Computed values

vdW-DF-cx run on Cu₃Pd₅ in I4mm finished: N(E) within ~0.2 eV of E_F = 1.007 states/eV per atom
GGA-PBEsol run on Gd2B3C2 in Cmmm, +1.5% uniaxial strain along [001] finished: mean atomic volume = 12 A^3/atom
r²SCAN run on Ni₂ZrSi₂ in I4/mmm, ε_biax = +1% in the (001) plane finished: lattice parameter along the a axis = 3.788 Å, c-axis length = 9.547 Å, crystallographic density D_x = 6.419 g cm⁻³, mean nearest-neighbour (NN) spacing = 2.388 Å, d_min(Zr–first shell) = 2.920 Å, longest center-to-vertex distance in the Zr coordination polyhedron = 3.047 Å [experimental value: unstrained Ni2ZrSi2 (I4/mmm): a = 3.75, c = 9.68 Å (diffraction)]
r2SCAN+D3(BJ)-ATM run on TiNb3S4Se4 in P3m1, at 6 GPa finished: N(E) within ~0.4 eV of E_F = 0.368 states/eV per atom, spin polarization near the Fermi level = -30.43 %, maximum site-projected spin moment = 0.503 Bohr magnetons
LDA run on C22H12S4 in P-1 (remark: doubtful: the cell isn't fully relaxed) finished: E_f = 0.0 eV/atom
GGA-PBEsol run on InB₃N₂P₂, two-dimensional (2D) nanosheet finished: average in-plane Young's modulus Y_2D = 122.0 N/m
GGA-PBEsol run on MnTiO₄ in P2₁/c finished: E_f = -2.4 eV/atom
LDA run on In₃Au₂Sc₂ in C2/m finished: N(E) within ~0.2 eV of E_F = 0.415 states/eV per atom